At the DFT-HSE06 level, Cs2TiBr6 (Fm-3m) shows a theoretical direct gap Eg^dir of 2.74 eV and a theoretical band-gap energy (incl. SOC) of 2.62 eV. In the lab, it shows an optical gap of 1.76 eV (diffuse reflectance). At the DFT-HSE06 level, Ca1 Cl6 Cs1 Er1 (P312) (remark: 4f levels left out) shows a theoretical direct gap Eg^dir of 7.16 eV. At the DFT-HSE06 level, Al1 Ca2 O6 V1 (C2/m) shows a theoretical direct gap Eg^dir of 2.80 eV and a theoretical band-gap energy (incl. SOC) of 2.80 eV. According to DFT-HSE06, KCoMnCl5 (C2/c) has a theoretical direct gap Eg^dir of 4.25 eV. According to DFT-HSE06, ordered In0.75Ga1.25O3 (Ia-3d) has a theoretical direct gap Eg^dir of 3.39 eV and a theoretical band-gap energy (incl. SOC) of 3.39 eV. According to DFT-HSE06, Ag3 Al1 Ga2 Se6 (I-4) has a theoretical direct gap Eg^dir of 1.69 eV and a theoretical band-gap energy (incl. SOC) of 1.65 eV. According to DFT-HSE06, Co1 Cu1 O1 S1 (P21/m) has a theoretical direct gap Eg^dir of 0.43 eV. According to DFT-HSE06, C20H14ClNO3 (P-1) has a theoretical direct gap Eg^dir of 3.38 eV and a theoretical band-gap energy (incl. SOC) of 3.39 eV.